formula; symmetry; case; measured; theory; result
tetragonal SnZnSe2; #99; on the lattice of SnZnS2; -; DFT-LDA; "density of states within about 0.2 eV of the Fermi level 0.278 states/eV per atom; mean Fermi velocity 5.049 10⁵ m/s"
tetragonal NbRuCoAl; #99; -1.6% biaxial strain in the (001) plane; -; DFT-LDA; "density of states within about 0.2 eV of the Fermi level 0.806 states/eV per atom; mean Fermi velocity 2.748 10⁵ m/s"
cubic NaH; #225; -; volume = 14.53 Å³/atom (diffraction); GGA-PBE; volume 13.7 Å³/atom
monoclinic HfTiS2Se2; #5; -; -; PET-OMat-S (machine-learned potential); energy of formation -1.05 eV/atom